Calculated properties

Q: What does HISS give for a two-dimensional (2D) nanosheet of Hf2TiS6?
A: The calculated largest energy gap near the Fermi level is 2.051 eV and the calculated E_LUMO − E_HOMO is 2.051 eV.

Task: estimate the DFT-HSE06 result for a substitutional molybdenum impurity at the zirconium site in Hf2ZrS3Se3 in R3 (1/4 substitution).
Answer: calculated largest energy gap near the Fermi level 1.109 eV, calculated E_LUMO − E_HOMO 0.000 eV, total spin magnetic moment of the cell 2 Bohr magnetons and highest spin magnetic moment among all atomic sites 1.830 Bohr magnetons

Task: estimate the BLYP result for SnSi2Ge3 in P-4m2.
Answer: calculated largest energy gap near the Fermi level 0.247 eV and calculated E_LUMO − E_HOMO 0.247 eV

Task: estimate the HISS result for AlSeO4F in P-1.
Answer: calculated largest energy gap near the Fermi level 7.031 eV and calculated E_LUMO − E_HOMO 7.031 eV

Q: What does HSE06+D3(BJ) give for a substitutional germanium impurity at the oxygen site in AgNCO in P21/m (1/8 substitution)?
A: The calculated largest energy gap near the Fermi level is 1.132 eV, the calculated E_LUMO − E_HOMO is 1.081 eV and the total spin magnetic moment of the cell is 2 Bohr magnetons.

Task: estimate the SCAN0 result for Zr substituting for Nb in NbAsO5 in P4/n (1 in 4).
Answer: calculated largest energy gap near the Fermi level 3.231 eV, calculated E_LUMO − E_HOMO 2.744 eV, total spin magnetic moment of the cell 1 Bohr magnetons and highest spin magnetic moment among all atomic sites 0.741 Bohr magnetons

Q: What does HSE03 give for InCuFe2Se4 in I-42m?
A: The calculated largest energy gap near the Fermi level is 1.478 eV, the calculated E_LUMO − E_HOMO is 1.478 eV and the highest spin magnetic moment among all atomic sites is 3.506 Bohr magnetons.

Q: What does vdW-DF2 give for a substitutional aluminum impurity at the gallium site in wurtzite-derived beta-CuGaO2 (1/8 substitution)?
A: The calculated largest energy gap near the Fermi level is 0.254 eV and the calculated E_LUMO − E_HOMO is 0.254 eV.
As measured, undoped CuGaO2 (Pna21) has a band gap of 1.47 eV (powder, diffuse reflectance absorption edge).

Task: estimate the r²SCAN0 result for a substitutional chlorine impurity at the nitrogen site in CuPN2 in I-42d (1/16 substitution).
Answer: calculated largest energy gap near the Fermi level 2.808 eV and calculated E_LUMO − E_HOMO 2.808 eV

Task: estimate the r²SCAN+D4 result for MgCdHgS3 in Cm.
Answer: calculated largest energy gap near the Fermi level 1.463 eV and calculated E_LUMO − E_HOMO 1.463 eV

Q: What does DFT-HSE06 give for Mo substituting for Ta in Ta2O5 in Cmmm (12.5% Mo) (remark: doubtful: the cells may differ in a second way, such as a distortion that only some of them made, so their differences needn't come from the stated change)?
A: The calculated largest energy gap near the Fermi level is 2.180 eV and the calculated E_LUMO − E_HOMO is 2.180 eV.
In the lab, undoped Ta2O5 (phase not stated) shows a band gap of 3.85 eV (crystalline).

Task: estimate the CAM-B3LYP result for a substitutional gallium impurity at the palladium site in PdSnSe3 in C2/m (1/6 substitution) (remark: doubtful).
Answer: calculated largest energy gap near the Fermi level 3.194 eV

Task: estimate the DFT-HSE06 result for a substitutional gallium impurity at the silicon site in SnGe3Si2N8 in R-3m (1/4 substitution).
Answer: calculated largest energy gap near the Fermi level 2.482 eV, calculated E_LUMO − E_HOMO 0.000 eV, total spin magnetic moment of the cell 1 Bohr magnetons and highest spin magnetic moment among all atomic sites 0.110 Bohr magnetons

Task: estimate the DFT-HSE06 result for a substitutional lead impurity at the indium site in In2S2Se in C2/c (1/12 substitution).
Answer: calculated largest energy gap near the Fermi level 0.415 eV and calculated E_LUMO − E_HOMO 0.000 eV

Task: estimate the DFT-r2SCAN result for galena (PbS).
Answer: calculated largest energy gap near the Fermi level 0.692 eV and calculated E_LUMO − E_HOMO 0.692 eV
Experimentally, it has a band gap of 0.42 eV (NaCl type).

Q: What does PBE0+SOC give for a substitutional aluminum impurity at the indium site (site 2 of 2) in ScIn2Ga2N5 in Cm (1/6 substitution)?
A: The calculated largest energy gap near the Fermi level is 3.145 eV and the calculated E_LUMO − E_HOMO is 3.145 eV.

Task: estimate the DD-RSH-CAM result for the neutral indium vacancy (site 2 of 2) in CsKIn2I4 in P2/m (32-site supercell) (remark: doubtful: the k-mesh, or the interpolation on it, may be too coarse).
Answer: calculated largest energy gap near the Fermi level 2.696 eV

Task: estimate the DD-r²SCANH result for Te substituting for Se in Mg3ZnSe4 in P-43m (6.25% Te).
Answer: calculated largest energy gap near the Fermi level 3.814 eV and calculated E_LUMO − E_HOMO 3.814 eV

Q: What does RS-DDH give for a substitutional tellurium impurity at the chlorine site (1-fold site) in K4Ru2OCl10 in I4/mmm (1/20 substitution)?
A: The calculated largest energy gap near the Fermi level is 2.301 eV, the calculated E_LUMO − E_HOMO is 2.301 eV, the total spin magnetic moment of the cell is 1 Bohr magnetons and the highest spin magnetic moment among all atomic sites is 1.169 Bohr magnetons.

Q: What does DFT-r2SCAN give for Nb2GeO6 in Cc?
A: The calculated largest energy gap near the Fermi level is 2.078 eV and the calculated E_LUMO − E_HOMO is 2.078 eV.

Task: estimate the r²SCAN+D3(BJ)-ATM result for a substitutional niobium impurity at the vanadium site in GaVO4 in Cmcm (1/6 substitution).
Answer: calculated largest energy gap near the Fermi level 3.594 eV and calculated E_LUMO − E_HOMO 3.594 eV

Task: estimate the DFT-HSE06 result for the neutral sulfur vacancy (next to 1 Mo and 2 W) in WMoS2Se2 in Pmm2 (24-site supercell).
Answer: calculated largest energy gap near the Fermi level 0.597 eV and calculated E_LUMO − E_HOMO 0.597 eV
Experiment gives WMoS2Se2 (alloy, P63/mmc) an optical gap of 1.74 eV (nanostructure, UV-Vis absorbance).

Task: estimate the r²SCANh result for the neutral bromine vacancy in BrCl in Cmcm (32-site supercell).
Answer: calculated largest energy gap near the Fermi level 2.267 eV, total spin magnetic moment of the cell 1 Bohr magnetons and highest spin magnetic moment among all atomic sites 0.101 Bohr magnetons

Q: What does LDA (VWN) give for NaInSe2 in R-3m?
A: The calculated largest energy gap near the Fermi level is 0.875 eV and the calculated E_LUMO − E_HOMO is 0.875 eV.

Q: What does SCAN give for InAl6N7 in Imm2?
A: The calculated largest energy gap near the Fermi level is 2.837 eV and the calculated E_LUMO − E_HOMO is 2.837 eV.

Task: estimate the evGW0@r²SCAN result for a substitutional chlorine impurity at the bromine site in Tl5Te2Br in I4/mcm (1/4 substitution).
Answer: calculated largest energy gap near the Fermi level 0.508 eV and calculated E_LUMO − E_HOMO 0.508 eV

Q: What does GW (G₀W₀@r²SCAN) give for stannite-type Cu2ZnSnS4?
A: The calculated largest energy gap near the Fermi level is 0.438 eV and the calculated E_LUMO − E_HOMO is 0.438 eV.

Q: What does DFT-HSE06 give for a substitutional rhodium impurity at the titanium site in ilmenite-type ZnTiO3 (1/8 substitution)?
A: The calculated largest energy gap near the Fermi level is 1.897 eV, the calculated E_LUMO − E_HOMO is 1.734 eV, the total spin magnetic moment of the cell is 1 Bohr magnetons and the highest spin magnetic moment among all atomic sites is 0.718 Bohr magnetons.
Experiment gives undoped ZnTiO3 (R-3) a band gap of 3.1 eV.

Q: What does HISS give for orthorhombic CuGeO3 in Pmma (remark: not the ground state)?
A: The calculated largest energy gap near the Fermi level is 4.370 eV, the calculated E_LUMO − E_HOMO is 4.370 eV and the highest spin magnetic moment among all atomic sites is 0.800 Bohr magnetons.
In the lab, it shows a band gap of 3.5 eV (orthorhombic chain germanate, optical absorption).

Task: estimate the DSH result for the neutral aluminum vacancy (site 2 of 2) in AlB2N3 in Pm (48-site supercell) (remark: doubtful).
Answer: calculated largest energy gap near the Fermi level 2.639 eV

Q: What does DFT (LDA) give for Ga3Al5P5Sb3 in Pmm2?
A: The calculated largest energy gap near the Fermi level is 0.583 eV and the calculated E_LUMO − E_HOMO is 0.583 eV.

Task: estimate the DFT-PBEsol result for a substitutional mercury impurity at the thallium site in NaTl2AlF6 in Fm-3m (1/8 substitution).
Answer: calculated largest energy gap near the Fermi level 2.850 eV and calculated E_LUMO − E_HOMO 0.258 eV